Formula; Symmetry; System; Theory; Remark; Result; measured
BaGa₂Si₂O₈; C2/c, no. 15; -; GGA-PBE; -; ε_∞ 2.84; -
green phase BaY₂CuO₅; -; -; B3LYP; -; heat of formation -3.0 eV atom⁻¹; formation enthalpy -2656 kJ/mol, or -3.059 eV/atom (orthorhombic Pnma, 298 K, dissolution calorimetry)
filled skutterudite LaFe₄Sb₁₂; -; -; r²SCAN+rVV10; -; spin magnetic moment of Fe 1.04 μ_B; -
CoSb3; Im-3; on the r2SCAN structure; B3LYP; -; calculated smallest direct band-gap energy E_g,dir 0.97 eV; band gap 0.04 eV (skutterudite, p-type, low-temperature quantum oscillations, Shubnikov-de Haas)
KGaSnSe₄; I222, no. 23; -; HSE06, corrected for spin-orbit coupling; -; calculated smallest direct band-gap energy E_g,dir 2.84 eV; KGaSnSe4 (γ, cubic, Pa-3): band gap 2.1 eV
SrO₂; I4/mmm, no. 139; -; RPBE; -; "lattice parameter a 3.593 Å; unit-cell parameter c 7.146 Å"; a = 3.568, c = 6.616 Å (tetragonal)
Ir₂S₃; Pbcn, no. 60; -; RPBE; -; heat of formation -0.3 eV atom⁻¹; formation enthalpy -244.5 kJ/mol (298 K)
WAl₄; Cm, no. 8; -; PBE0; -; V/N 16 Å³ per atom; -
ZrSnS3; Pnma; -; PBE0; -; calculated smallest direct band-gap energy E_g,dir 2.39 eV; band gap 1.16 eV (powder, optical measurement)
CdCl2-type NiI₂; R3̄m, no. 166; -; GGA-PBE; -; V/N 33 Å³ per atom; -
Ba2BiFeS5; Pnma; -; PBE0; in its own antiferromagnetic order; net magnetic moment μ 0.0 Bohr magnetons per atom; -
calcite-type FeCO₃; -; -; B3LYP; in its own antiferromagnetic order; net magnetic moment μ 0.0 Bohr magnetons per atom; -
Nb3Se5Cl7; P21/m; -; r²SCAN+rVV10; -; cohesive energy E_coh 4.11 eV atom⁻¹; -
MgCu2-type HfMo₂; -; -; PBE0; -; V/N 18 Å³ per atom; volume 18.13 Å³/atom (diffraction)
defect chalcopyrite ZnGa₂S₄; I4̄, no. 82; -; r²SCAN+D3; -; calculated E_gap 3.0 eV; -
B1 LaN; -; -; rVV10; -; "sound velocity, longitudinal 5.68 km/s; transverse sound velocity v_t 3.22 km/s; Θ_D 399 K"; Debye temperature 300 K (B1, calorimetric, computed per mole of metal atoms only, low-temperature specific heat)
pyrite-type MnTe₂; -; -; optB88-vdW; -; V/N 25 Å³ per atom; volume 27.89 Å³/atom (diffraction)
filled skutterudite CeFe₄P₁₂; -; -; r²SCAN+D3; -; lattice parameter a 7.720 Å; a = 7.786 Å (filled skutterudite, cubic, single crystal, 150 K, synchrotron X-ray azimuthal scan of 002 reflection at 7161.2 eV)
Na₂MoO₄; Fd3̄m, no. 227; -; optB88-vdW; -; V/N 14 Å³ per atom; volume 13.50 Å³/atom (298 K, diffraction)
K₆Yb₃P₅S₂₀; C2/c, no. 15; -; LDA; -; heat of formation -1.0 eV atom⁻¹; -
AgTe; Pnma; -; r²SCANh; -; V/N 27 Å³ per atom; volume 25.74 Å³/atom (diffraction)
hexagonal La2O2S; P-3m1; on the r2SCAN structure; LAK; -; calculated E_gap 3.5 eV; -
Sc₂Al; P6₃/mmc, no. 194; -; r²SCAN0; -; spin magnetic moment of Sc 0.33 μ_B; -
B2 LaMg; -; -; BLYP; -; V/N 33 Å³ per atom; volume 31.29 Å³/atom (diffraction)